First-principles data

| Formula | Space group | Method | Mean atomic volume [A^3/atom] | experiment |
|---|---|---|---|---|
| CsNaAgBr₃ | P2₁/m | r2SCAN+rVV10 | 32.7 | - |
| MgNiPtIn | F4̄3m | r2SCAN | 15.6 | - |
| Li₂NiMn₂O₆ | Cmce | r2SCAN+U | 9.8 | volume 9.74 Å³/atom (diffraction) |
| MgP | P42/mnm | r2SCAN | 22.6 | - |
| CsCuPdF5 | Imma | r2SCAN | 16.6 | - |
| BeThN₂ | Cmcm | r2SCAN | 11.8 | - |
| Nb2BP | P63/mmc | r2SCAN | 14.2 | - |
| Rb₂TlAgBr₆ | P2₁/c | r2SCAN+rVV10 | 32.2 | - |